Task: estimate the PBE+D3 result for Sb2Se2Te in R-3m.
Answer: volume 29.0 Å³/atom
Measurements on Sb2Se2Te (R3m) find a volume of 28.79 Å³/atom (diffraction).

Q: What does GGA-PBE give for orthorhombic La2Ti2O7 in Cmc21 (-0.75% biaxial strain in the (001) plane)?
A: The theoretical smallest direct gap is 3.193 eV.
In the lab, unstrained La2Ti2O7 (P21) shows an optical gap of 4.0 eV.

Q: What does GGA-PBEsol give for InPS4 in I-4 (-1.5% uniaxial strain along [001])?
A: The lattice constant a is 5.680 Å, the lattice constant c is 8.823 Å, the density is 3.197 g/cm³, the mean distance to the nearest neighbour is 2.128 Å, the shortest distance from P to its first shell of neighbours is 2.055 Å and the longest distance from P to its first shell of neighbours is 2.055 Å.
Experimentally, unstrained InPS4 (tetragonal, I-4) has a = 5.59 Å and a density of 3.16 g/cm³.

Task: estimate the mBJ result for Na2H4NiSe2O10 in P-1 (+2% biaxial strain in the (100) plane, other dimensions held).
Answer: magnetic moment 0.11 μB/atom

Q: What does PBEsol+D3(BJ) give for Li3SbS4 in P-43m?
A: The bulk modulus is 11 GPa.

Task: estimate the r²SCAN result for RuNiSi4 in R-3m (at 9 GPa).
Answer: volume 13.3 Å³/atom

Task: estimate the GGA-PBEsol result for rock-salt SrSe in Fm-3m.
Answer: density 4.632 g/cm³, mean distance to the nearest neighbour 3.102 Å, lattice constant a 6.205 Å and mean distance from the Sr site to its 6 nearest neighbours 3.102 Å
Experimentally, it has a density of 4.54 g/cm³ and a = 6.234 Å (rock-salt (B1)).

Task: estimate the PET-OMat-S (machine-learned potential) result for BaFe2SnO6 in R32.
Answer: lowest optical phonon at the zone centre (negative if imaginary) -194.5 cm⁻¹

Task: estimate the GGA-PBE result for PbHg3SeTe3 in P4/mmm (on the lattice of CdHg3SeTe3).
Answer: theoretical band gap 0.00 eV

Task: estimate the PBE0 result for Cd2ZnTe3 in Imm2 (+1.5% uniaxial strain along [001], other dimensions held).
Answer: theoretical band gap 2.28 eV

Task: estimate the GGA-PBE result for ordered Rb0.5Li0.5CdCl3 in P4/mmm (at 3 GPa).
Answer: electron effective mass 0.26 m_e

Q: What does WC give for CaCu5-type LaCo5 in P6/mmm (+1.5% biaxial strain in the (0001) plane)?
A: The density of states within about 0.2 eV of the Fermi level is 1.695 states/eV per atom, the spin polarisation near the Fermi level is -80.18 % and the largest spin moment on one atom is 1.504 μB.
In experiments on unstrained LaCo5 (P6/mmm), the ordered moment is 1.76 μB (for Co, 293 K, time-of-flight neutron powder diffraction).

Task: estimate the PET-OMAD-S (machine-learned potential) result for a nanosheet of PbI2.
Answer: lowest optical phonon at the zone centre (negative if imaginary) 58.68 cm⁻¹

Task: estimate the MACE-MPA-0 (machine-learned potential) result for SrMnBi2 in I-4m2 (+1.5% uniaxial strain along [110]).
Answer: volume 30.7 Å³/atom
In experiments on unstrained SrMnBi2 (I4/mmm), the volume is 30.32 Å³/atom (diffraction).

Task: estimate the r²SCAN result for Ru2FeV in Fm-3m.
Answer: formation energy -0.22 eV/atom

Q: What does GGA-PBEsol give for CuAu-type In0.5Ga0.5P (-0.75% uniaxial strain along [110]) (remark: without LO-TO splitting)?
A: The highest zone-center phonon is 339 cm-1.
Experimentally, unstrained In0.5Ga0.5P (alloy, F-43m) has a highest zone-centre phonon of 372 cm⁻¹ (infrared transmission).

Task: estimate the LDA result for MnFe2 in P-3m1 (-1.5% biaxial strain in the (0001) plane).
Answer: lowest optical phonon at the zone centre (negative if imaginary) 164.2 cm⁻¹

Q: What does GGA-PBEsol give for cubic BaPbO3 in Pm-3m?
A: The longitudinal speed of sound in a polycrystal is 4.952 km/s, the transverse speed of sound in a polycrystal is 2.839 km/s and the elastic Debye temperature is 373.9 K.
Experimentally, BaPbO3 (phase not stated) has a Debye temperature of 166 K (oxygen-deficient, n-type).

Q: What does GGA-PBEsol give for PtCoGeSi in Pmn21?
A: The density of states at the Fermi level is 0.185 states/eV per atom.

Q: What does GGA-PBEsol give for tetrataenite (NiFe) (+2% biaxial strain in the (001) plane, other dimensions held)?
A: The magnetic moment is 1.63 μB/atom.
When unstrained Fe0.5Ni0.5 (alloy, Fm-3m) is measured, the saturation moment per atom is 1.69 μB (experimental value quoted from Swartzendruber et al.).

Q: What does WC give for a nanosheet of VSn2S6 (-1% biaxial strain in its plane) (remark: doubtful)?
A: The density of states within about 0.2 eV of the Fermi level is 0.423 states/eV per atom.

Q: What does PET-OMat-S (machine-learned potential) give for MgCoTi2O6 in R3 (+2.4% uniaxial strain along [1-100])?
A: The volume is 10.6 Å³/atom.

Task: estimate the GGA-PBE result for MgZn3SnO6 in R3m.
Answer: lattice constant a 3.383 Å, lattice constant c 40.99 Å, density 5.335 g/cm³, mean distance to the nearest neighbour 2.023 Å, shortest distance from Zn to its first shell of neighbours 2.009 Å and longest distance from Zn to its first shell of neighbours 2.291 Å

Q: What does GGA-PBE give for CaGeCO in P3m1?
A: The volume is 17.6 Å³/atom.

Q: What does r²SCAN give for ThC12 in Fm-3m?
A: The density is 6.428 g/cm³, the mean distance to the nearest neighbour is 1.576 Å, the lattice constant a is 7.298 Å and the mean distance from the C site to its 5 nearest neighbours is 1.768 Å.

Q: What does GW (G0W0 from PBE) give for MgZnO2 in P4/mmm (+1.5% biaxial strain in the (001) plane)?
A: The theoretical smallest direct gap is 4.383 eV.
In the lab, MgZnO2 (alloy, P63mc) shows a band gap of 4.5 eV (film).

Task: estimate the PBE0 result for BiTeCl in P63mc (+0.8% biaxial strain in the (0001) plane).
Answer: theoretical band gap 2.30 eV
Experiment gives BiTeCl (P63mc) a band gap of 0.77 eV (an absorption edge that doping may raise slightly, at 5 K, by infrared transmission, on thin flakes).

Task: estimate the PET-OMAD-S (machine-learned potential) result for WMo in Ama2 (+2.4% biaxial strain in the (010) plane).
Answer: energy relative to the unstrained cell 22.09 meV/atom and mean in-plane stress, positive in tension 9.225 GPa

Q: What does PET-MAD-S 1.6 (machine-learned potential) give for Ga2S2Te in I41md?
A: The formation energy is -0.73 eV/atom.

Task: estimate the AM05 result for Ca3CdF8 in Cmmm.
Answer: formation energy -3.60 eV/atom

Q: What does PET-MAD-S 1.6+D3(BJ) (machine-learned potential) give for Cu2Ti3TeP6O24 in R3 (-3% biaxial strain in the (0001) plane)?
A: The volume is 12.2 Å³/atom.

Q: What does GGA-PBEsol give for TiNbO4 in Pmma?
A: The volume is 18.0 Å³/atom.